AsCdPSi (space group Cc) / r²SCAN / volume 22 Å³ per atom
Sn4GeTe4Se (space group R3m) / HSE06+D3 / volume 29 Å³ per atom
Al₂BFe₂Y (space group P4/mmm) / r²SCAN / volume 15 Å³ per atom
GeNi₅P (space group P4/mmm) / r²SCAN / volume 11 Å³ per atom
SSb₂Se₂ (space group Pnma) / r2SCAN+rVV10 / volume 27 Å³ per atom
NbO₄Tl (space group P2/c) / r²SCAN / volume 13 Å³ per atom
O₃PrV (space group Pnma) / r²SCAN / volume 12 Å³ per atom [experimental value: O3PrV (Pm-3m): volume 11.77 Å³/atom (diffraction)]
GdV2O4 (space group I41/amd) / r²SCAN / volume 11 Å³ per atom